First-principles data

HSEsol run on Mn2Fe2PtNi3 [C2/m] finished: computed energy band gap = 0.00 eV
HISS run on HgTe [P63/mmc], P = 2 GPa (remark: doubtful: it relaxed to a cell whose proportions differ from the given one's by over 8%) finished: computed energy band gap = 0.00 eV; vs experiment: HgTe (F-43m) at ambient pressure: band gap 0 eV (a semimetal, at an unstated temperature)
DFT-r2SCAN run on CsAgS3 [C2/c], +2% biaxial (001) strain at constant perpendicular cell length finished: computed energy band gap = 1.61 eV
DFT-HSE06 run on AlB2-type PuB2, under uniaxial strain of +2% in the [0001] direction (remark: not the ground state) finished: computed energy band gap = 0.00 eV
MS2 run on In8Al2P8BiSb [Pm] finished: computed energy band gap = 0.22 eV
DFT-HSE06 run on ZrRuFeGe [F-43m] finished: computed energy band gap = 1.41 eV
M11-L run on IrHgS4 [P2/m] finished: computed energy band gap = 0.00 eV
HSEsol run on In3BP4 [Amm2], in the Ga3BP4 lattice finished: computed energy band gap = 0.71 eV
DFT-r2SCAN run on SnGePb4 [Cm], under uniaxial strain of -3% in the [010] direction finished: computed energy band gap = 0.00 eV
HSE06+D3 run on Zr2PtS6 [P-31m], -1% (0001) biaxial strain finished: computed energy band gap = 2.02 eV
DFT-HSE06 run on Mn4NiC2As [P-6m2], +1.6% biaxial (11-20) strain at constant perpendicular cell length finished: computed energy band gap = 0.00 eV
DFT-HSE06 run on NbMo4Co [F-43m], on the lattice of NbFe4Co finished: computed energy band gap = 0.00 eV
DFT-r2SCAN run on In2Ga2N2AsSb [C2] finished: computed energy band gap = 0.00 eV
revTPSS run on Ag3P [Pm-3m] finished: computed energy band gap = 1.19 eV
DFT-HSE06 run on Sn3N4 [Pnma] finished: computed energy band gap = 1.46 eV; vs experiment: Sn3N4 (γ, spinel, Fd-3m): band gap 1.55 eV
r²SCAN+D3(BJ) run on C6H14AgN4O12 [P-1], +2% biaxial strain in the (001) plane finished: computed energy band gap = 0.00 eV
DFT-r2SCAN run on FeCo3Pt3 [Cm] finished: computed energy band gap = 0.00 eV
r²SCAN+D3(BJ) run on 1T-TaSe2 finished: computed energy band gap = 0.00 eV; vs experiment: TaSe2 (P63/mmc): band gap 0 eV (a metal, no gap)
DFT-HSE06 run on Eu2Zn2GeSn [P-6m2] (remark: doubtful: it relaxed to a cell whose proportions differ from the given one's by over 8%) finished: computed energy band gap = 0.00 eV
DFT-PBEsol run on Cu3PSe4 [I-42m] finished: computed energy band gap = 0.00 eV; vs experiment: Cu3PSe4 (Pmn21): band gap 1.35 eV (optical band gap)
mBEEF run on TiSnPtSe6 [Cm], in the TiSnPtS6 lattice finished: computed energy band gap = 0.60 eV
PBEsol+DMFT run on ZrHf4Co [P4/mmm], under uniaxial strain of +1.2% in the [001] direction finished: computed energy band gap = 0.00 eV
DFT-HSE06 run on LaIr2Al2 [I4/mmm] finished: computed energy band gap = 0.00 eV
BEEF-vdW run on Hf4ZnGaN2 [P-6m2], +3% uniaxial strain along [11-20], other dimensions held finished: computed energy band gap = 0.00 eV